Computed values

According to r2SCAN, AcBiNa2F8 in Pmmm, no. 47 has a calculated least direct gap of 5.73 eV and a calculated band gap with spin-orbit coupling of 4.47 eV. According to HSE06, NbSe2Cl2 in P-1, no. 2 has a calculated least direct gap of 1.93 eV and a calculated band gap with spin-orbit coupling of 1.87 eV. At the HSE06 level, Cu2K6O5 in C2/m, no. 12 shows a calculated least direct gap of 2.81 eV. According to HSE06, FeZnLi4O6 in C2, no. 5 has a calculated least direct gap of 1.15 eV. According to HSE06, PuCu3Se3 in R-3, no. 148 has a calculated least direct gap of 1.59 eV. At the HSE06 level, C14H12ClCoN11 in P2_1, no. 4 shows a calculated least direct gap of 4.13 eV. According to GW (G0W0@r2SCAN), barium cobalt arsenate in R-3, no. 148 has a calculated least direct gap of 3.31 eV, a calculated band gap with spin-orbit coupling of 3.09 eV, a distance between the two spins' valence tops of 1.17 eV, a distance between the two spins' conduction bottoms of 0.07 eV, a quasiparticle weight at valence top of 0.67 and a quasiparticle weight at conduction bottom of 0.66. At the HSE06 level, GaInMn2O6 in R3, no. 146 shows a calculated least direct gap of 1.84 eV. According to HSE06, RbCrUO6(OH)·H2O in P2_1/c, no. 14 has a calculated least direct gap of 3.85 eV, a calculated band gap with spin-orbit coupling of 3.75 eV and a calculated least direct gap with spin-orbit coupling of 3.75 eV. According to HSE06, KAuF4 in I4/mcm has a calculated least direct gap of 4.61 eV, a calculated band gap with spin-orbit coupling of 4.53 eV and a calculated least direct gap with spin-orbit coupling of 4.53 eV. At the HSE06 level, Rb5SbO4Br2 in Amm2, no. 38 shows a calculated least direct gap of 3.96 eV, a calculated band gap with spin-orbit coupling of 3.83 eV and a calculated least direct gap with spin-orbit coupling of 3.89 eV. At the r2SCAN+U level, PuRb2F7 in C2/c, no. 15 shows a calculated least direct gap of 1.80 eV and a calculated band gap with spin-orbit coupling of 1.54 eV. According to HSE06, Ba2Mg2P3 in C2/m has a calculated least direct gap of 0.97 eV and a calculated band gap with spin-orbit coupling of 0.93 eV. According to HSE06, La4O4Te3 in Amm2 has a calculated least direct gap of 1.54 eV, a calculated band gap with spin-orbit coupling of 1.47 eV and a calculated least direct gap with spin-orbit coupling of 1.50 eV. At the HSE06 level, titanium(IV) fluoride in C2/c, no. 15 shows a calculated least direct gap of 7.32 eV and a calculated band gap with spin-orbit coupling of 7.24 eV. According to HSE06, CuLi3I4 in I-42m, no. 121 has a calculated least direct gap of 4.41 eV, a calculated band gap with spin-orbit coupling of 4.17 eV and a calculated least direct gap with spin-orbit coupling of 4.17 eV. At the HSE06 level, V2RbCsBr8 in R-3, no. 148 shows a calculated least direct gap of 3.24 eV. At the GW (G0W0@r2SCAN) level, Mo2BaRb2O8 in R-3m, no. 166 shows a calculated least direct gap of 7.48 eV, a quasiparticle weight at valence top of 0.76, a quasiparticle weight at conduction bottom of 0.81, a calculated band gap with spin-orbit coupling of 7.37 eV and a calculated least direct gap with spin-orbit coupling of 7.47 eV. Experiment gives Mo2BaRb2O8 (R-3m) an optical gap of 4.4 eV (UV/Vis-NIR absorption edge). At the r2SCAN level, RaTc2O8 in C2/m shows a calculated least direct gap of 3.74 eV and a calculated band gap with spin-orbit coupling of 3.62 eV. According to HSE06, NbGaSr2O6 in I4/m, no. 87 has a calculated least direct gap of 4.96 eV and a calculated band gap with spin-orbit coupling of 4.92 eV. Experimentally, NbGaSr2O6 (I4/m) has a band gap of 3.8 eV (powder, diffuse reflectance). At the HSE06 level, Mn2(TeO3)Br2 in P21/m shows a calculated least direct gap of 3.87 eV and a calculated band gap with spin-orbit coupling of 3.77 eV. According to r2SCAN+rVV10, C16H15FN2O4 in P-1, no. 2 has a calculated least direct gap of 3.32 eV. At the HSE06 level, In4As3P in P-43m, no. 215 shows a calculated least direct gap of 0.66 eV and a calculated band gap with spin-orbit coupling of 0.58 eV. According to r2SCAN, LiAgPtCl6 in P-31c has a calculated least direct gap of 1.61 eV and a calculated band gap with spin-orbit coupling of 1.52 eV.